Ti2SnC MAX phase (P63/mmc): calculated and measured properties

Shear modulus: calculated: r²SCAN 100 GPa; GGA-PBE 92.2 GPa; r2SCANh 103 GPa; DFT-LDA 106 GPa; OFR2 99.3 GPa; HSE 103 GPa; r2SCAN+D4 103 GPa; vdW-DF-cx 100 GPa; MS2 100 GPa; r2SCAN0 114 GPa; GGA-PBEsol 101 GPa; PBE0 111 GPa; LAK 98.6 GPa; r2SCAN+D3 106 GPa | expt.: 83.9 GPa
Bulk modulus: calculated: revPBE 129 GPa; optB86b-vdW 144 GPa; DFT-LDA 158 GPa; revPBE+D3 156 GPa; RPBE 127 GPa; HSEsol 158 GPa; GGA-PBE 135 GPa; r2SCANh 148 GPa; RPA, on the r2SCAN structure 145 GPa; GGA-PBEsol 149 GPa; HSE 148 GPa; PBE0 152 GPa; PBE+D3 150 GPa; r²SCAN 146 GPa | expt.: 152 GPa (MAX phase)
Thermal expansion at 300 K: calculated: PBEsol, quasi-harmonic to first order 7.9 10⁻⁶/K; r²SCAN 8.5 10⁻⁶/K; GGA-PBEsol 8.1 10⁻⁶/K; r2SCAN, quasi-harmonic to first order 8.2 10⁻⁶/K | expt.: 10 10⁻⁶/K (211 MAX phase, polycrystal, dilatometry)